HfTiCSi (space group Pmc21), (010) surface, 14.4 Å film; DFT-LDA; work function 4.23 eV
MgCdZn2Te4 (magnesium cadmium zinc telluride) (space group Cm), (010) surface plane, 8.8 Å film; DFT-LDA; ionization energy 5.58 eV
W4As4IBr3 (space group Pm); rev-vdW-DF2; volume 21.9 Å³ per atom
titanium(IV) oxide(B) (space group C2/m), (001) surface plane, 6.3 Å film; DFT-LDA; theoretical smallest direct gap 2.589 eV; vs lab value: bulk TiO2 (anatase, I41/amd): smallest direct gap 3.98 eV (experiment quoted from earlier work)
(0001)-oriented beta-trisilicon tetranitride surface (space group P63/m), 7.3 Å film; LAK (remark: doubtful: it includes the strain energy of another functional's geometry); surface energy 2.99 J/m²; vs lab value: Si3N4 (phase not stated): mean surface energy 1.8 J/m² (powder, clean, not oxidised)
Ti-Co-Ni-Al compound TiCoNiAl (space group P4mm), (110) surface plane, 4.1 Å film; DFT (PBE); density of states within about 0.2 eV of the Fermi level 0.800 states/eV per atom
As4S3Se3 (space group Cm), isolated sheet, 1 layer; PBEsol+D3(BJ); theoretical band gap 0.81 eV; vs lab value: bulk As4S3Se3 (amorphous): optical gap 2.0 eV
disilicon carbide (Si2C) (space group Imm2), (100) surface plane, 8.1 Å film; DFT (PBE); surface energy 1.56 J/m²
WRuP2 (tungsten ruthenium phosphide) (space group Pmn21), (010) surface plane, 11.6 Å film; DFT (PBEsol); surface energy 2.37 J/m²
Mg-Pt-Al compound MgPt2Al (space group P21), (001) surface plane, 14.9 Å film; r2SCAN meta-GGA (remark: doubtful); density of states within about 0.2 eV of the Fermi level 0.312 states/eV per atom
Mg3Zn2O5 (magnesium zinc oxide) (space group I4/mmm), (110) surface plane, 8.6 Å film; MACE-MPA-0 (machine-learned potential); surface energy 0.71 J/m²
TiRuO4 (titanium ruthenium oxide) (space group Cmmm), (100) surface plane, 6.5 Å film; DFT (PBEsol); theoretical band gap 0.00 eV
VNbS4 (vanadium niobium sulfide) (space group P-6m2), v_Nb⁰ center, 24-atom cell, from the pure elements; PBE+D3(BJ); formation energy 5.77 eV
monoclinic AlGaO3, Zn_Al center, 16.7% Zn; DFT (PBEsol); net spin moment of the cell 1 μB; largest spin moment on one atom 0.202 μB
rhombohedral Sb (space group R-3m); SCAN; volume 30.1 Å³ per atom; vs lab value: volume 30.20 Å³/atom (diffraction)
LiOH, sheet; SCAN; electron affinity 0.76 eV
MgAl3B8 (magnesium aluminum boride) (space group P6/mmm), Pb_Mg center, 1 in 4; optB86b-vdW (remark: doubtful: it includes the strain energy of another functional's geometry); substitution energy 4.13 eV
Ta2TeS3, isolated sheet; DFT-LDA; theoretical band gap 0.00 eV
W-Mo compound W3Mo2 (space group I4/mmm), Ta_Mo center, 1 in 10; DFT (PBEsol); density of states within about 0.4 eV of the Fermi level 0.487 states/eV per atom
WC-type NbN (space group P-6m2), (11-20) surface, 7.3 Å film; DFT (PBEsol); surface energy 3.21 J/m²
yttrium sesquioxide (Y2O3) (space group R-3c), (0001) surface plane, 7.5 Å film; DFT-LDA; ionization energy 4.51 eV
HfSSe (space group P2/m), sheet, 1 layer; r2SCAN+D3(BJ); ionization energy 6.12 eV
SnSiGe2S4Se4 (space group Pm), neutral S vacancy (next to 1 Ge and 2 Si), 24-atom cell, from the pure elements; PET-OMAD-S (machine-learned potential) (remark: doubtful: it includes the strain energy of another functional's geometry); formation energy 1.14 eV
TaWMoS6 (tantalum tungsten molybdenum sulfide) (space group Cm), V_S⁰ center (site 3 of 6), 27-atom cell; rev-vdW-DF2; mean outward shift of the defect site's first shell of neighbours -0.012 Å; largest shift of a host atom 0.074 Å
Zr-Pd-Zn compound Zr2PdZn, thin film exposing the (110) face, about 10 Å thick; DFT (PBEsol); lattice constant a 4.754 Å; lattice constant b 6.341 Å; mean distance to the nearest neighbour 2.806 Å; height between the outermost atoms 7.705 Å
(001)-oriented beta-iron monoboride surface, 7.9 Å film; DFT (PBE); magnetic moment 0.91 μB per atom
Ag-Rh compound AgRh3 (space group Pm-3m); DFT (PBEsol); Poisson's ratio (Hill average) 0.318; longitudinal speed of sound in a polycrystal 5.495 km/s; transverse speed of sound in a polycrystal 2.838 km/s; elastic Debye temperature 390.4 K
InAlN2 (space group P3m1), C substituting for N (site 4 of 6), 1 in 18; DFT (PBE) (remark: doubtful: the moment doesn't fit the electron count, so bands are partly filled on this k-mesh); net spin moment of the cell 0.750 μB; largest spin moment on one atom 0.183 μB
Zn4TiSiO8 (space group F-43m); DFT (PBEsol); electron effective mass 0.32 electron masses
SnGeSi (space group P3m1), V_Si⁰ center (next to 3 Ge and 1 Sn), 24-atom cell; MS2; density of states within about 0.4 eV of the Fermi level 0.139 states/eV per atom
cubic perovskite rubidium trifluoromanganate; DFT-LDA; largest spin moment on one atom 4.310 μB
WMo3Te8 (tungsten molybdenum telluride) (space group Imm2), V_Te⁰ center (site 1 of 4), 24-atom cell; HSE06@PBE; theoretical widest gap near the Fermi level 0.611 eV; theoretical gap between filled and empty levels 0.611 eV